At the GGA-PBE level, Al2PSb [R3m] shows a computed widest gap near the Fermi level of 0.314 eV and a computed gap between filled and empty levels of 0.314 eV.
At the GGA-PBEsol level, the Mn$_\text{Ru}$ defect (next to 1 Ge, 6 Ru and 6 Si) in GeRu$_4$Si$_3$ [R3, #146] (25% Mn doping) shows a net spin moment of the cell of 1 μB and a largest spin moment on one atom of 1.105 μB.
According to PET-MAD-S 1.6 (machine-learned potential), Cs4Hg2Te3S [Pm] has a transverse speed of sound in a polycrystal of 0.925 km/s and an elastic Debye temperature of 86.35 K.
According to GGA-PBEsol, the neutral P$_\text{As}$ defect (site 2 of 5) in AlAs$_5$In$_5$P [P1, #1] (24-atom supercell) has a mean outward shift of the defect site's first shell of neighbours of -0.056 Å and a largest shift of a host atom of 0.071 Å.
At the optB88-vdW level, the Si$_\text{Sb}$ defect (site 2 of 2) in a sheet of GST124 (12.5% Si doping) (remark: doubtful) shows a work function of 4.71 eV.
At the LDA level, I$_4$NiPb [C2/m, #12] (remark: doubtful: the gap is so narrow that the bands may be inverted) shows an electron effective mass of 1.07 electron masses.
According to PET-OMat-S (machine-learned potential), NaTl-type LiZn(111) surface (10.5 Å thick film) has a surface energy of 1.22 J/m².
According to GGA-PBEsol, B2 CoFe(110) surface [Pm$\bar{3}$m, #221] (10.0 Å thick film) has a work function of 4.93 eV.
According to GGA-PBE, the (110) surface of rock-salt MnO [Fm-3m] (6.3 Å film) (remark: not the ground state) has a mean distance to the nearest neighbour of 2.081 Å, a distance between the film's outermost nuclei of 4.538 Å and a shortest distance between two atoms of 2.040 Å.
At the r²SCAN level, the As$_\text{Ge}$ defect in GeSi$_5$ [P2/m, #10] (site fraction 1/4) (remark: doubtful: it includes the strain energy of another functional's geometry) shows a substitution energy of 0.45 eV.
At the GGA-PBEsol level, α-lead orthovanadate [C2, #5] shows a lattice constant a of 9.355 Å, a lattice constant b of 6.237 Å and a lattice constant c of 7.438 Å. Measurements on it find a = 9.348 Å (diffraction, on the paper's own axes).
At the GGA-PBE level, AsIn$_3$P$_2$ [Imm2, #44] shows an elastic Debye temperature of 271.3 K.